At the DFT-r2SCAN level, B3 Li1 [P6/mmm] shows a mass density of 1.57 g/cm^3, a decomposition energy (negative if stable) of 41 meV/atom and an energy of cohesion of 5.27 eV atom⁻¹.

According to a learned potential, harmonic, on a structure that the potential relaxed and DFT didn't, LaRu2In2B [P4/mmm] has a frequency of the softest zone-centre optic mode with a machine-learning interatomic potential (negative when imaginary) of 77 cm⁻¹, a highest Γ-point phonon frequency without LO-TO splitting (machine-learning potential) of 481 cm⁻¹, a lowest phonon frequency at cell-doubling wavevectors from a machine-learning potential (negative if imaginary) of 16 cm⁻¹, a wavenumber of the largest imaginary mode from a machine-learned force field (written as negative, 0 if absent) of 0 cm⁻¹, a maximum phonon frequency (machine-learning potential) of 641 cm⁻¹ and an average vibrational frequency calculated with a machine-learned force field of 206 cm⁻¹.

At the DFT-r2SCAN level, Ge1 In1 Li2 [Fm-3m] shows a formation energy of -0.27 eV atom⁻¹.

At the phonons alone in PBEsol, at 300 K level, Al2 Sr1 [Imma] shows an electron MFP at 300 K of 15.3 nm.

According to optB86b-vdW, NbS2Cl2 [C2/m] has a net magnetization of 0.00 μB per atom.

At the DD-RSH-CAM with spin-orbit coupling level, Ba1 H1 N1 Sr1 [P3m1] shows a theoretical DD-RSH-CAM Eg(min. direct) − Eg(fundamental) of 0.18 eV.

According to r2SCAN+rVV10, CdSe [Fm-3m] has a mass density of 7.03 g/cm^3, a decomposition energy (negative if stable) of 59 meV/atom and an energy of cohesion of 2.68 eV atom⁻¹. Experimentally, CdSe (P63mc) has a cohesive energy of 2.51 eV per atom (heats of formation). Experimentally, CdSe (cadmoselite, wurtzite type, P63mc) has a density of 5.66 g/cm³ (X-ray density).

According to DFT-r2SCAN, K2 P2 Pd1 [Cmcm] has a mass density of 3.10 g/cm^3, a decomposition energy (negative if stable) of -67 meV/atom and an energy of cohesion of 3.15 eV atom⁻¹. In the lab, K2 P2 Pd1 (Cmcm) shows a density of 3.142 g/cm³ (K2PdAs2 type, X-ray).

According to DFT-PBEsol, Fe1 Ni1 P2 [P2_1/m] has a mass density of 6.45 g/cm^3 and a total density of states (TDOS) at EF of 0.58 per eV per atom.

According to r2SCAN+rVV10, Po1 Sn1 Th1 [P4/nmm] has a V/N of 30.9 Å3/atom.

According to r2SCAN+rVV10, Cs2 Ga1 Na1 Sb2 [Ibam] has a mass density of 4.56 g/cm^3, a decomposition energy (negative if stable) of -36 meV/atom and an energy of cohesion of 2.49 eV atom⁻¹.

At the DFT-r2SCAN level, Ir1 Sc1 Sn1 [P-62m] shows a formation energy of -0.86 eV atom⁻¹.

At the DFT-r2SCAN level, Ca4GeSeS4 [Pmn21] shows a net magnetization of 0.00 μB per atom.

At the r2SCAN+rVV10 level, Ca1 Ge1 P2 S6 [Pc] shows a dn_avg/dP of 68.39 10⁻³ per GPa, a highest photoelastic stress coefficient of 33.99 per TPa, a maximum M2 (longitudinal acoustic mode) of 168 10⁻¹⁵ s³/kg and a max. Brillouin FOM (n⁷p²/ρv) of 3450 10⁻⁹ m² s/kg.

According to Boltzmann equation in PET-MAD, on a structure that the potential relaxed and DFT didn't, Ba1 Te3 Zr1 [Pnma] (temperature: 300) has a Tr(κL)/3 at 300 K (BTE, ML interatomic potential) of 0.96 W/(m·K), a κL along the highest-κL direction (BTE, MLIP, 300 K) of 1.12 W/(m·K), a MLIP-BTE phonon thermal conductivity at 300 K, minimised over all directions of 0.79 W/(m·K), a lattice thermal conductivity anisotropy ratio κ_max/κ_min at 300 K (BTE, machine-learned potential) of 1.42, a direction-averaged LTC in the isotopically pure limit at 300 K (MLP-based phonon BTE) of 0.96 W/(m·K) and a mean ratio of phonon linewidth to phonon frequency at 300 K from the Boltzmann equation with MLIP force constants of 4.7 %.

According to DFT-HSE06, Cl1 H1 Yb1 [P4/nmm] has a theoretical electronic band gap of 2.57 eV.

At the DFT-r2SCAN level, double perovskite LiLa2TaO6 shows an isotope-pure κph at T = 300 K, averaged over directions (BTE, r2SCAN) of 2.13 W/(m·K) and a 4-phonon to total scattering rate ratio for heat-carrying modes (phonon BTE, r2SCAN, 300 K) of 9 %.

According to DFT-r2SCAN, Al1 Cu42 Ni8 Pa14 [P-6] has a lowest plasma frequency ωp along any direction of 0.90 eV, a largest principal plasma frequency of 1.09 eV, a resistivity–mean free path product of 56.6 10⁻¹⁶ Ω m², a resistivity × electron MFP, best axis of 45.6 10⁻¹⁶ Ω m², a resistivity scaling figure of merit ρ0 × λ (worst axis) of 64.4 10⁻¹⁶ Ω m² and a root-mean-square Fermi speed ⟨v_F²⟩^(1/2) of 0.98 10⁵ m/s.

According to DFT-r2SCAN, rubidium tetraperoxoniobate (Rb3Nb(O2)4) [I-42m] has a hydrostatic piezoelectric charge coefficient of 0.0 pC/N and a highest piezoelectric charge constant in shear of 28.1 pC/N.

At the DFT-r2SCAN level, Al1 Ga1 In1 Lu1 [Pmmm] shows a mass density of 8.06 g/cm^3, a decomposition energy (negative if stable) of 52 meV/atom, an energy of cohesion of 3.70 eV atom⁻¹ and a total density of states (TDOS) at EF of 0.37 per eV per atom.

At the DFT-HSE06 level, barium dibromide (BaBr2) [Pbcm] shows a theoretical lowest direct bandgap of 5.16 eV.

According to PET-MAD, anharmonic (SCPH), static frequency at 300 K, on a structure that the potential relaxed and DFT didn't, ilmenite silver metaantimonate (temperature: 300) has a static frequency of the lowest Γ-point optical phonon at 300 K from SCPH with a machine-learned potential of 66 cm⁻¹.

At the DFT-r2SCAN level, Cu2 Li1 O4 Y1 [P4/mmm] shows a theoretical lowest direct bandgap of 1.14 eV.

At the r2SCAN, of the electrons alone level, bismuth selenide iodide (BiSeI) [C2/m] shows a birefringence magnitude of 0.748 and a refractive index (RI) of 2.828.

At the DFT-r2SCAN level, Na1 P1 Sr1 [P4/nmm] shows a mass density of 3.06 g/cm^3, a decomposition energy (negative if stable) of 26 meV/atom and an energy of cohesion of 3.05 eV atom⁻¹.

At the r2SCAN+rVV10 level, tolbachite (CuCl2) [C2/m] shows a V/N of 21.2 Å3/atom. In experiments on it, the volume is 21.92 Å³/atom (diffraction).

At the DFT-HSE06 level, NaBa3SiSb [Pmn21] shows a theoretical electronic band gap of 0.57 eV.

According to DFT-r2SCAN, Al1 Li1 Nb1 Rh1 [P4/nmm] has a mass density of 6.04 g/cm^3, a decomposition energy (negative if stable) of 152 meV/atom, an energy of cohesion of 4.71 eV atom⁻¹ and a total density of states (TDOS) at EF of 0.47 per eV per atom.

According to DFT-HSE06, ordered In0.5Al0.5Te [I4/mcm] has a theoretical electronic band gap of 0.20 eV.

At the DFT-r2SCAN level, Cu2 O5 S2 Sc2 Sr3 [I4/mmm] shows a formation energy of -2.65 eV atom⁻¹.

At the DFT-r2SCAN level, Cu4 K1 S3 [P4/mmm] shows a r2SCAN resistivity of a square wire of width 8 nm at 300 K of 83.6 micro-ohm cm.

According to r2SCAN+rVV10, Cd1 I2 O2 Pb2 [C2/m] has a formation energy of -1.10 eV atom⁻¹.